DFT results

PBE run on InAl3As4 (R3m, #160), biaxial ε_∥ = -1.6%, (0001) plane finished: average volume per atom = 24 Å3/atom
PBE run on ZrTiH2 (Pm, #6), biaxial ε_∥ = -1.5%, (001) plane finished: average volume per atom = 11 Å3/atom
LAK run on β-Ti3Au (Pm-3n) finished: average volume per atom = 17 Å3/atom; vs experimental value: volume 16.54 Å³/atom (diffraction)
PBE+D3(BJ) run on AlBNSb (Pmm2, #25), pressure: 3 GPa finished: average volume per atom = 15 Å3/atom
revTPSS run on YRh2Si2 (I4/mmm, #139), pressure: 2 GPa finished: average volume per atom = 16 Å3/atom
r2SCAN run on CdZnTe2 (P3m1, #156), biaxial ε_∥ = +3%, (0001) plane finished: average volume per atom = 33 Å3/atom
PBEsol run on C15 NbCr2, biaxial ε_∥ = -2%, (111) plane finished: average volume per atom = 13 Å3/atom; vs experimental value: unstrained NbCr2 (Fd-3m): volume 14.13 Å³/atom (diffraction)
LDA run on Hf2ZrTiO8 (P-4m2, #115), biaxial ε_∥ = +0.8%, (001) plane finished: average volume per atom = 13 Å3/atom
PBE run on zirconium monosilicide (ZrSi) (Cmmm, #65) finished: average volume per atom = 18 Å3/atom; vs experimental value: ZrSi (Cmcm): volume 17.49 Å³/atom (diffraction)
PBEsol run on cubic perovskite lead metastannate finished: average volume per atom = 14 Å3/atom; vs experimental value: PbSnO3 (Fd-3m): volume 15.39 Å³/atom (diffraction)
PBEsol run on Ba2TiZrO6 (P4/mmm, #123), pressure: 4.5 GPa finished: average volume per atom = 13 Å3/atom
LDA run on Si3Ge2Sn (P3m1, #156) finished: average volume per atom = 22 Å3/atom